Computed values

When As1 Br2 Na1 Sn2 (space group P$\bar{6}$m2) is calculated with SevenNet-l3i5 (machine-learned potential), the shear modulus (Hill average) is 8.14 GPa, the Young's modulus (Hill average) is 22.18 GPa, the elastic constant C11 is 36.53 GPa, the elastic constant C12 is 20.06 GPa, the elastic constant C13 is 19.31 GPa and the elastic constant C33 is 55.27 GPa.
We ran DFT-PBEsol on B1 Ga1 P2 (space group P$\bar{4}$m2) and found that its shear modulus (Hill average) is 83.95 GPa, its Young's modulus (Hill average) is 203.2 GPa, its elastic constant C11 is 234.1 GPa, its elastic constant C12 is 34.66 GPa and its elastic constant C13 is 72.35 GPa.
When C2 Si1 Zr1 (space group P3m1) is calculated with DFT-r2SCAN, the shear modulus (Hill average) is 36.40 GPa, the Young's modulus (Hill average) is 101.8 GPa, the elastic constant C11 is 284.3 GPa, the elastic constant C12 is 95.31 GPa and the elastic constant C13 is 101.3 GPa.
When Ge4 Ni1 Pt3 Ti4 (space group R3m) is calculated with PET-OMat-S (machine-learned potential), the shear modulus (Hill average) is 60.30 GPa, the Young's modulus (Hill average) is 159.3 GPa, the elastic constant C11 is 236.4 GPa, the elastic constant C12 is 110.1 GPa, the elastic constant C13 is 95.84 GPa and the elastic constant C33 is 254.9 GPa.
When CsCl-type CoTi is calculated with EAM (force field), the shear modulus (Hill average) is 29.99 GPa, the Young's modulus (Hill average) is 83.49 GPa, the elastic constant C11 is 132.6 GPa, the elastic constant C12 is 127.3 GPa and the elastic constant C44 is 87.65 GPa. Experiment gives it a shear modulus of 54 GPa, a Young's modulus of 143 GPa, a C11 of 203 GPa (rectangular parallelepiped resonance), a C12 of 129 GPa (rectangular parallelepiped resonance) and a C44 of 68 GPa (rectangular parallelepiped resonance).
When Cd5 S2 Se2 Te1 (space group I$\bar{4}$m2) is calculated with PET-OMat-S (machine-learned potential), the shear modulus (Hill average) is 15.81 GPa, the Young's modulus (Hill average) is 42.47 GPa, the elastic constant C11 is 71.92 GPa, the elastic constant C12 is 26.07 GPa, the elastic constant C13 is 38.79 GPa and the elastic constant C33 is 55.91 GPa.
When Al1 In1 N4 Sc2 (space group Cmmm) is calculated with r2SCAN+rVV10, the shear modulus (Hill average) is 151.3 GPa, the Young's modulus (Hill average) is 368.1 GPa, the Poisson's ratio (Hill average) is 0.216, the longitudinal speed of sound in a polycrystal is 8.748 km/s and the transverse speed of sound in a polycrystal is 5.265 km/s.
When Mn1 O4 Zn3 (space group Pm$\bar{3}$m) is calculated with MACE-MPA-0 (machine-learned potential), the shear modulus (Hill average) is 53.04 GPa, the Young's modulus (Hill average) is 143.9 GPa, the highest zone-centre vibration of the computed cell is 508.4 cm⁻¹, the Poisson's ratio (Hill average) is 0.356, the longitudinal speed of sound in a polycrystal is 6.203 km/s and the transverse speed of sound in a polycrystal is 2.931 km/s.
When omega-phase hafnium is calculated with PET-MAD-S 1.6 (machine-learned potential), the shear modulus (Hill average) is 65.84 GPa, the Young's modulus (Hill average) is 159.5 GPa, the elastic constant C11 is 188.9 GPa, the elastic constant C12 is 65.98 GPa, the elastic constant C13 is 26.05 GPa and the elastic constant C33 is 213.9 GPa. Experiment gives Hf (hcp, P63/mmc) a shear modulus of 56 GPa (polycrystal, 298 K) and a Young's modulus of 137.88 GPa.
When Hf1 O8 V3 (space group Pm) is calculated with SevenNet-l3i5 (machine-learned potential), the shear modulus (Hill average) is 21.03 GPa and the Young's modulus (Hill average) is 55.01 GPa.
We ran PET-OMAD-S (machine-learned potential) on ordered AlAs$_{0.5}$Sb$_{0.5}$ (space group R3m) and found that its shear modulus (Hill average) is 31.26 GPa, its Young's modulus (Hill average) is 79.21 GPa, its elastic constant C11 is 102.3 GPa, its elastic constant C12 is 33.62 GPa, its elastic constant C13 is 31.58 GPa and its elastic constant C33 is 112.2 GPa.
We ran DFT-PBEsol on Zn4Ga2O7 (space group P63/mmc) and found that its shear modulus (Hill average) is 48.86 GPa, its Young's modulus (Hill average) is 133.4 GPa, its elastic constant C11 is 230.9 GPa, its elastic constant C12 is 151.2 GPa and its elastic constant C13 is 109.4 GPa.